When AuRbO2 [Cmcm, no. 63] is calculated with r²SCAN, the average volume per atom is 22 Å3/atom. When it is measured, the volume is 20.89 Å³/atom (diffraction).
When PtCoNi2Ge2 [P4mm] is calculated with GGA-PBEsol, the average volume per atom is 13 Å3/atom.
We ran r2SCAN+D3(BJ) on ordered In2Se2.5S0.5 [Cm, no. 8] (+2.4% uniaxial deformation along [010]) and found that its average volume per atom is 26 Å3/atom.
When FeGaLa2O6 [R-3, no. 148] is calculated with GGA-PBEsol (remark: not the ground state), the average volume per atom is 12 Å3/atom.
When SrLaNb2O6 [I-42m] is calculated with r2SCAN+rVV10, the average volume per atom is 13 Å3/atom.
We ran r²SCAN on Ba2Au2AsP [Amm2] and found that its average volume per atom is 27 Å3/atom.
When bismuth tantalate [I4_1/amd, no. 141] is calculated with GGA-PBEsol, the average volume per atom is 16 Å3/atom. As measured, BiTaO4 (Pnna) has a volume of 13.72 Å³/atom (diffraction).
We ran HSE on GaSc2In3N6 [P3m1] and found that its average volume per atom is 12 Å3/atom.
When BaCdO2 [P3121] is calculated with DFT-LDA, the average volume per atom is 19 Å3/atom. In the lab, BaCdO2 (Pnma) shows a volume of 16.86 Å³/atom (diffraction).
When RhRu [P-6m2, no. 187] is calculated with PET-OMAD-S (machine-learned potential), the average volume per atom is 13 Å3/atom.
When RuMoVTiN2 [C2, no. 5] is calculated with HSE, the average volume per atom is 11 Å3/atom.
When NaTlAg2Te2 [P-3m1] is calculated with r²SCAN, the average volume per atom is 28 Å3/atom.
When KTlF2 [R-3m, no. 166] is calculated with PBEsol+D3(BJ), the average volume per atom is 19 Å3/atom.
We ran vdW-DF2 on NaIrSSe [R3m] and found that its average volume per atom is 25 Å3/atom.
We ran HSE on InAgSeTe [Cc, no. 9] and found that its average volume per atom is 31 Å3/atom.
When B7NP6 [I-4m2, no. 119] is calculated with PET-MAD-S 1.6 (machine-learned potential), the average volume per atom is 11 Å3/atom.
We ran LAK on ordered Ga0.75Al0.25P [P-4m2, no. 115] (ε_biax = -1.5% in the (001) plane) and found that its average volume per atom is 21 Å3/atom.
We ran r²SCAN on Pb2CdSnSe4 [R3m] (-0.8% uniaxial strain along [0001]) and found that its average volume per atom is 27 Å3/atom.
When PdLaGe2Si [I4mm, no. 107] (ε_biax = -2% in the (100) plane) is calculated with OFR2, the average volume per atom is 19 Å3/atom.
When Pb3SiGe4 [R3m, no. 160] is calculated with optB88-vdW, the average volume per atom is 30 Å3/atom.
We ran GGA-PBEsol on Ga5N2Sb3 [Imm2, no. 44] and found that its average volume per atom is 19 Å3/atom.
When SnTiBa2S6 [Fm-3m, no. 225] is calculated with r²SCAN, the average volume per atom is 24 Å3/atom.
When CuW7 [C2/m, no. 12] is calculated with GGA-PBEsol, the average volume per atom is 15 Å3/atom.
We ran N12 on Cd4SSe2Te [I-42m, no. 121] and found that its average volume per atom is 29 Å3/atom.